DFT results

[DFT (PBEsol)] delta′-dititanium nitride (I4_1/amd), Ti_i^{×}, 30-atom host supercell: N(E) within ~0.4 eV of EF = 0.552 states/eV per atom
[DFT (PBEsol)] PSnSr (P4/nmm), Vac_Sr^{×}, 24-atom host supercell (remark: doubtful: the average over energy may be far from the value at the Fermi level itself, and can even change the other way): N(E) within ~0.4 eV of EF = 0.312 states/eV per atom
[GFN1-xTB (tight binding)] SiGe7 (R3): N(E) within ~0.4 eV of EF = 0.197 states/eV per atom, alloy formation energy referenced to the Ia-3 phases of silicon and germanium = -23.17 meV per atom
[r2SCAN+rVV10] C2SiTa (P6_3mc), Bi_Si, substituted fraction x = 1/8: N(E) within ~0.4 eV of EF = 0.308 states/eV per atom
[DFT (PBEsol)] LaPt4Si4Y (Cmmm), Si_Pt^{×} (site 1 of 2), 30-atom host supercell: N(E) within ~0.4 eV of EF = 0.379 states/eV per atom
[r2SCAN meta-GGA] B2 RuTi, W_Ti, 6.25% W-doped: N(E) within ~0.4 eV of EF = 0.322 states/eV per atom
[r2SCAN meta-GGA] CN3Nb2W2 (Pm): N(E) within ~0.4 eV of EF = 0.218 states/eV per atom
[DFT (PBEsol)] Co4Fe3 (I4mm), Pd_Co (site 3 of 4), 12.5% Pd-doped: N(E) within ~0.4 eV of EF = 0.996 states/eV per atom, spin polarization near the Fermi level = -60.03 %, net spin magnetic moment per cell = 28.26 μ_B, max. atomic spin moment ms = 2.661 μ_B
[MS2] BiSbV3 (R-3m): N(E) within ~0.4 eV of EF = 0.812 states/eV per atom
[DFT (PBEsol)] ordered PdTe1.75Se0.25 (R3): N(E) within ~0.4 eV of EF = 0.524 states/eV per atom, ΔE_mix vs. Pa-3 PdSe2 and Pa-3 PdTe2 = 6.236 meV per atom
[r2SCAN meta-GGA] B27 iron monoboride, Co_Fe, 12.5% Co-doped: N(E) within ~0.4 eV of EF = 0.596 states/eV per atom, spin polarization near the Fermi level = -34.31 %, net spin magnetic moment per cell = 13.5 μ_B, max. atomic spin moment ms = 2.018 μ_B
[DFT (PBE)] Ni4TaTi (F-43m), Zr_Ti, substituted fraction x = 1/4: N(E) within ~0.4 eV of EF = 1.251 states/eV per atom, spin polarization near the Fermi level = 7.78 %
[r2SCAN+D3(BJ)] Hf2S2SeTe (P3m1), Li_i^{×}, 24-atom host supercell: N(E) within ~0.4 eV of EF = 0.276 states/eV per atom
[DFT (PBE)] tetragonal iron hemiboride: N(E) within ~0.4 eV of EF = 0.784 states/eV per atom, spin polarization near the Fermi level = -16.79 %, max. atomic spin moment ms = 1.890 μ_B; vs experiment: ordered moment = 1.9 μB (tetragonal CuAl2-type, for Fe)
[revTPSS] O3TaW (Cm): N(E) within ~0.4 eV of EF = 0.308 states/eV per atom
[PW91] CuS2 (Pa-3), Br substituting for S, 1 in 16: N(E) within ~0.4 eV of EF = 0.477 states/eV per atom
[AM05] RuCuAl4 (P4/nmm), Pt substituting for Ru, 1 in 4: N(E) within ~0.4 eV of EF = 0.419 states/eV per atom
[DFT (PBEsol)] C3GeSi3Sn (P3m1), Vac_C^{×} (next to 4 Si), 32-atom host supercell: N(E) within ~0.4 eV of EF = 0.170 states/eV per atom
[DFT (PBEsol)] AgS3Ta (Cmcm), Vac_Ag^{×}, 30-atom host supercell: N(E) within ~0.4 eV of EF = 0.239 states/eV per atom
[r2SCAN meta-GGA] SnSiGe2 (R3m): N(E) within ~0.4 eV of EF = 0.054 states/eV per atom
[revTPSS] NiRuSi4 (P4/mmm), Pd_Ru, substituted fraction x = 1/4: N(E) within ~0.4 eV of EF = 0.274 states/eV per atom
[DFT (PBE)] O4RuTi (P-42_1m), N_O (next to 1 Ru and 2 Ti), 6.25% N-doped: N(E) within ~0.4 eV of EF = 0.524 states/eV per atom
[DFT-LDA] As4CaFe4Sr (Cmmm): N(E) within ~0.4 eV of EF = 0.764 states/eV per atom
[r2SCAN meta-GGA] ordered Zr0.5Ti0.5Si2 (Amm2), Sc_Zr, 20% Sc-doped: N(E) within ~0.4 eV of EF = 0.244 states/eV per atom